DFT results

rev-vdW-DF2 gives simple cubic bismuth (space group No. 221) an atomic volume of 34.6 Å^3/atom. In experiments on Bi (R-3m), the volume is 35.07 Å³/atom (78 K, diffraction). GFN1-xTB (tight binding) gives ordered PbTe0.75Se0.25 (space group No. 221) (+2% uniaxial deformation along [110]) an atomic volume of 29.3 Å^3/atom. PBE predicts that ferberite (iron tungstate) (non-spin-polarized) has an atomic volume of 10.2 Å^3/atom. In experiments on FeWO4 (P2/c), the volume is 11.31 Å³/atom (diffraction). PBEsol gives Ti3VNi2Al6 (space group No. 10) an atomic volume of 14.1 Å^3/atom.